First-principles data

formula & space group & system & method & remark & result & measured \\
\hline
BiIn$_{3}$Pd$_{8}$ & P$\bar{6}$m2 & - & vdW-DF-C09 & - & formation energy -0.39 eV per atom & - \\
ZrHf4Nb3N8 & R3m & at 10 GPa & LDA & - & DOS near E$_{F}$ (about ±0.4 eV) 0.307 states/eV per atom & - \\
Au$_{2}$GeS$_{4}$Zn & I$\bar{4}$2m & using the Au$_{2}$ZnSnS$_{4}$ cell parameters & PBE0 & - & computed minimum direct band gap 1.043 eV & - \\
Ba$_{3}$Fe$_{2}$Ge$_{4}$O$_{14}$ & C2 & - & PBE+U & - & maximum local spin moment 4.280 Bohr magnetons & - \\
MoN$_{2}$Zr & Pmma & - & GGA-PBEsol & - & computed energy band gap 0.00 eV & - \\
Pb$_{3}$S$_{2}$Se & C2/m & - & HSE03 & - & computed minimum direct band gap 0.795 eV & - \\
CsF$_{6}$HfK & P3m1 & +2.4% isotropic strain within the (0001) plane & GGA-PBEsol & - & lattice constant a 6.315 Å; cell length c 4.759 Å; density ρ 4.692 g/cm3; average distance from each atom to its closest neighbor 2.196 Å; shortest Cs nearest-neighbour distance 3.032 Å; maximum distance from Cs to its first-shell neighbors 3.173 Å & - \\
Pb$_{5}$S$_{3}$Te$_{2}$ & R$\bar{3}$m & -1.6% isotropic strain within the (0001) plane & GGA-PBEsol & - & lattice constant a 4.255 Å; cell length c 53.83 Å; density ρ 8.187 g/cm3; average distance from each atom to its closest neighbor 3.000 Å; shortest Te nearest-neighbour distance 3.176 Å; maximum distance from Te to its first-shell neighbors 3.179 Å & - \\
CoNiAl2 & Cmmm & - & PW91 & - & DOS near E$_{F}$ (about ±0.2 eV) 0.626 states/eV per atom & - \\
BaHg$_{2}$O$_{5}$Sn & P3m1 & using the PbHg$_{2}$SnO$_{5}$ cell parameters & PBE+D3(BJ) & - & DOS near E$_{F}$ (about ±0.2 eV) 0.492 states/eV per atom & - \\
SC16 AsGa & - & +1.5% isotropic strain within the (111) plane & GFN1-xTB (tight binding) & - & strain energy E$_{s}$ 3.049 meV atom⁻¹; average in-plane stress (σ$_{xx}$ + σ$_{yy}$)/2 (tensile > 0) 1.459 GPa & - \\
AlN$_{2}$Y & C2/m & - & GGA-PBEsol & doubtful: it includes the strain energy of another functional's geometry & formation energy -1.47 eV per atom & - \\
BSb & P63/mmc & - & LDA & - & atomic volume 22.5 Å^3/atom & - \\
AgAuNa$_{2}$Zn$_{2}$ & P$\bar{6}$m2 & - & SevenNet-l3i5 (machine-learned potential) & doubtful: it relaxed to a cell whose proportions differ from the given one's by over 8% & atomic volume 19.4 Å^3/atom & - \\
AlO$_{3}$Sc & C2/m & - & GGA-PBE & - & formation energy -3.19 eV per atom & - \\
Ba$_{2}$O$_{6}$PbSn & Fm$\bar{3}$m & +1% isotropic strain within the (001) plane & PET-MAD-S 1.6+D3(BJ) (machine-learned potential) & - & strain energy E$_{s}$ 2.701 meV atom⁻¹; average in-plane stress (σ$_{xx}$ + σ$_{yy}$)/2 (tensile > 0) 2.853 GPa & - \\
CuF$_{6}$Li$_{3}$ & Pna2$_{1}$ & - & GGA-PBE & - & atomic volume 10.3 Å^3/atom & - \\
As$_{2}$W & C2/m & - & r²SCAN & - & formation energy -0.07 eV per atom & - \\
anti-NiAs-type NNb & - & -1% isotropic strain within the (10$\bar{1}$0) plane & SCAN & - & atomic volume 10.5 Å^3/atom & unstrained NNb (P63/mmc): volume 10.55 Å³/atom (diffraction) \\
AgTa$_{4}$ & I4/mmm & - & EAM (force field) & - & atomic volume 18.2 Å^3/atom & - \\
AlB$_{2}$N$_{3}$ & Imm2 & +2.25% shear deformation between [010] and [001] & GGA-PBE & - & average distance from each atom to its closest neighbor 1.618 Å; shortest B nearest-neighbour distance 1.567 Å; maximum distance from B to its first-shell neighbors 1.646 Å & - \\
CSiSn$_{3}$ & R3m & - & PET-MAD-S 1.6 (machine-learned potential) & - & lowest Γ-point phonon frequency excluding acoustic modes (imaginary reported as negative) 21.81 cm^-1 & - \\
CdS$_{2}$Sn & P4mm & at 2 GPa & LDA & - & Fermi-surface average of v$_{F}$ 4.147 10⁵ m/s & - \\
In$_{8}$SSe$_{5}$Te$_{2}$ & - & two-dimensional (2D) nanosheet, uniaxial ΔL/L$_{0}$ = -3% along the in-plane direction orthogonal to a shortest lattice vector & HSE06@PBE & - & CBM depth below vacuum 3.86 eV & - \\
A-type Y2O3 & P-3m1 & at 2.5 GPa & PBE+SOC & - & average electron effective mass 0.80 m0 & - \\
BrHg$_{2}$P & P3m1 & - & GGA-PBEsol & - & DOS near E$_{F}$ (about ±0.2 eV) 0.286 states/eV per atom; Fermi-surface average of v$_{F}$ 6.204 10⁵ m/s & - \\
GeNi$_{4}$Si$_{3}$ & Pm & +2% strain along [010], no Poisson relaxation & r²SCAN & - & DOS near E$_{F}$ (about ±0.2 eV) 0.254 states/eV per atom & - \\
HfSe$_{10}$Ti$_{4}$ & P$\bar{3}$m1 & +2.4% isotropic strain within the (0001) plane & PW91 & - & computed energy band gap 0.00 eV & - \\
Mg2TeSe & P-6m2 & - & GGA-PBE & - & modulus of rigidity (Hill average) 23.44 GPa; Hill Young's modulus E$_{H}$ 61.18 GPa; elastic constant C$_{11}$ 87.12 GPa; elastic constant C$_{12}$ 39.84 GPa; elastic constant C$_{13}$ 26.81 GPa & - \\
Ga4TeSe2S & P3m1 & - & PBE+D3 & - & formation energy -0.58 eV per atom & - \\
Al$_{2}$N$_{6}$Sc$_{3}$Y & P3m1 & P3m1 configuration, 17% heteroatomic pairs & GGA-PBE & - & atomic volume 11.0 Å^3/atom & - \\
AlBiO$_{3}$ & P4mm & - & rev-vdW-DF2 & - & formation energy -2.31 eV per atom & - \\